With PBEsol, we obtain for Al an atomic volume of 16 Å³ per atom. Experiment gives it a volume of 16.60 Å³/atom (diffraction).